Lu6ZnInC2 (space group P4/mmm); revPBE (remark: doubtful: it includes the strain energy of another functional's geometry); formation energy from the elements -0.4 eV/atom
ordered Ba$_{0.5}$Sr$_{0.5}$Pd$_{2}$Sb$_{2}$ (space group C2/m, No. 12), in the BaSrPd$_{4}$As$_{4}$ lattice; PBE; density of states within about 0.2 eV of the Fermi energy 0.384 states/eV per atom
Nb$_{2}$CN (space group P-3m1, No. 164), (0001)-plane biaxial strain: +2%; PBEsol; lattice parameter along the a axis 3.073 Å; c lattice constant 5.365 Å; mass per unit volume 8.016 g/cm³; mean nearest-neighbour distance 2.217 Å; shortest N nearest-neighbour distance 2.239 Å; longest N–neighbour distance in the first coordination sphere 2.239 Å
ordered ZnS$_{0.75}$Se$_{0.25}$ (space group P3m1, No. 156), (0001)-plane biaxial strain: +0.5%; PBEsol; lattice parameter along the a axis 3.854 Å; c lattice constant 12.53 Å; mass per unit volume 4.499 g/cm³; mean nearest-neighbour distance 2.337 Å; shortest Zn nearest-neighbour distance 2.319 Å; longest Zn–neighbour distance in the first coordination sphere 2.440 Å
Ag1 Bi1 Cl2 Se1 (space group Cmcm), at the lattice parameters of AgBiSCl₂; HSE06@PBE; computed electronic band gap 2.3 eV
Ruddlesden–Popper Li$_{2}$SrTa$_{2}$O$_{7}$ (space group I4/mmm, No. 139); MACE-MPA-0 (machine-learned potential); formation energy from the elements -3.0 eV/atom
NaNbO$_{3}$ (sodium niobium oxide) (space group R3m, No. 160); PBEsol; mass per unit volume 4.408 g/cm³; mean nearest-neighbour distance 2.024 Å; lattice parameter along the a axis 5.576 Å; c lattice constant 6.878 Å; ⟨d$_{NN}$⟩ (Na site, 12-fold coordination) 2.804 Å [measured: NaNbO3 (orthorhombic, Pbcm): density 4.55 g/cm³]
Sc$_{2}$Li$_{2}$Sn (space group P4/mbm, No. 127); PBE; density of states within about 0.2 eV of the Fermi energy 1.242 states/eV per atom
Zn$_{3}$InScO$_{6}$ (space group R3m, No. 160), under uniaxial strain of +3% in the [11-20] direction; PET-OMAD-S (machine-learned potential); energy relative to the unstrained structure 4.372 meV per atom; uniaxial normal stress (compression negative) 3.715 GPa
ordered NiGe$_{0.5}$Si$_{0.5}$ (space group Pmc2$_{1}$, No. 26), under uniaxial strain of -1.5% in the [010] direction; r2SCAN; density of states within about 0.2 eV of the Fermi energy 0.259 states/eV per atom; energy relative to the unstrained structure 1.226 meV per atom; uniaxial normal stress (compression negative) -1.916 GPa
ordered Sn$_{0.5}$Ge$_{0.25}$Si$_{0.25}$ (space group R3m, No. 160); PBEsol; density of states within about 0.2 eV of the Fermi energy 0.188 states/eV per atom; Fermi velocity averaged over the Fermi surface 4.949 10⁵ m/s
Sc$_{2}$Cr$_{4}$O$_{9}$ (space group Pbam, No. 55); PBE+U; net spin moment 0.0 μ_B/atom
ilmenite-type zinc metasilicate (space group R-3, No. 148), under uniaxial strain of -1.5% in the [1-100] direction; PBE; atomic volume 9 Å³ per atom [measured: unstrained ZnSiO3 (C2/c): volume 11.05 Å³/atom (diffraction)]
ordered Na$_{0.5}$Li$_{0.5}$TaO$_{3}$ (space group R3, No. 146), under uniaxial strain of +1.5% in the [1-100] direction; PBEsol; atomic volume 11 Å³ per atom
FeCoPd$_{2}$ (space group F-43m, No. 216); r2SCAN; net spin moment 1.4 μ_B/atom
MgZn$_{2}$O$_{3}$ (space group Cm, No. 8), (001)-plane biaxial strain: -0.75%; LDA; computed direct band gap 1.565 eV [measured: MgZn2O3 (alloy, P63mc): band gap 3.99 eV (film, optical transmission)]